Calculated properties

Crystal & Symmetry & Theory & Result & observed \\
\hline
C16H6Cl2N4 & P21/c & r²SCAN+rVV10 & theoretical min. direct gap 1.75 eV & - \\
Cu₃OF₅ & P1̄ & DFT-HSE06 & theoretical min. direct gap 0.07 eV & - \\
LaCeSiCl2 & P3m1 & DFT-HSE06 & theoretical min. direct gap 0.65 eV & - \\
Sr₂AmO₄ & Pbam & DFT-HSE06 & theoretical min. direct gap 2.84 eV & - \\
BaIn2P2 & P63/mmc & DFT-HSE06 & theoretical min. direct gap 0.79 eV; theoretical fundamental gap including spin–orbit effects 0.79 eV & - \\
RbCr(SeO₄)₂ & P3̄ & DFT-HSE06 & theoretical min. direct gap 4.88 eV & - \\
Ag₂Sc₂TiS₆ & P3̄1m & DFT-HSE06 & theoretical min. direct gap 1.68 eV; theoretical fundamental gap including spin–orbit effects 1.24 eV & - \\
CaAgAsO₄ & I4̄ & DFT-HSE06 & theoretical min. direct gap 3.82 eV; theoretical fundamental gap including spin–orbit effects 3.46 eV & - \\
Ba₂AgP & R3̄m & DFT-HSE06 & theoretical min. direct gap 1.26 eV; theoretical fundamental gap including spin–orbit effects 1.12 eV & - \\
LaNiBi & F4̄3m & DFT-HSE06 & theoretical min. direct gap 1.38 eV; theoretical fundamental gap including spin–orbit effects 0.37 eV; theoretical direct band gap with SOC 0.93 eV & - \\
K₂MgFeCl₆ & C2/m & DFT-HSE06 & theoretical min. direct gap 4.01 eV & - \\
LiLuOSe & P4/nmm & DFT-HSE06 & theoretical min. direct gap 3.46 eV; theoretical fundamental gap including spin–orbit effects 3.30 eV & - \\
Sr2CaTeO6 & R-3 & DFT-HSE06 & theoretical min. direct gap 5.58 eV; theoretical fundamental gap including spin–orbit effects 5.39 eV; theoretical direct band gap with SOC 5.58 eV & Sr2CaTeO6 (monoclinic double perovskite, P21/c): band gap 3.75 eV (ceramic, UV-vis diffuse reflectance) \\
Ag(C6H6N4)(PF6) & P-1 & DFT-HSE06 & theoretical min. direct gap 4.79 eV; theoretical fundamental gap including spin–orbit effects 4.58 eV & - \\
Rb₃TlPu₂O₉ & P3̄m1 & DFT-r2SCAN & theoretical min. direct gap 0.91 eV; theoretical fundamental gap including spin–orbit effects 0.74 eV & - \\
PbMgSn₂Br₈ & P2/m & r²SCAN+rVV10 & theoretical min. direct gap 2.80 eV; theoretical fundamental gap including spin–orbit effects 2.27 eV & - \\
ZnNiF₆ & R3̄ & DFT-HSE06 & theoretical min. direct gap 3.69 eV; theoretical fundamental gap including spin–orbit effects 3.69 eV & - \\
C₂₂H₁₅NOS & P1̄ & DFT-HSE06 & theoretical min. direct gap 2.64 eV; theoretical fundamental gap including spin–orbit effects 2.64 eV & - \\
Sc3Al3C2O5 & P63/mmc & DFT-HSE06 & theoretical min. direct gap 2.23 eV; theoretical fundamental gap including spin–orbit effects 1.19 eV & - \\
Rb2Tl2S3 & C2/m & DFT-HSE06 & theoretical min. direct gap 1.21 eV; theoretical fundamental gap including spin–orbit effects 0.95 eV; theoretical direct band gap with SOC 1.21 eV & - \\
Sr2Sn3O8 & C2/m & DFT-HSE06 & theoretical min. direct gap 4.48 eV; theoretical fundamental gap including spin–orbit effects 4.11 eV; theoretical direct band gap with SOC 4.48 eV & - \\
α-quartz BeF2 & P3121 & DFT-HSE06 & theoretical min. direct gap 11.05 eV; theoretical fundamental gap including spin–orbit effects 10.91 eV & - \\
Ag(NO₃)₂ & C2/c & DFT-HSE06 & theoretical min. direct gap 1.54 eV & - \\
FeSnF₆·6H₂O & R3̄ & r²SCAN+U+rVV10 & theoretical min. direct gap 1.94 eV; theoretical fundamental gap including spin–orbit effects 1.91 eV & - \\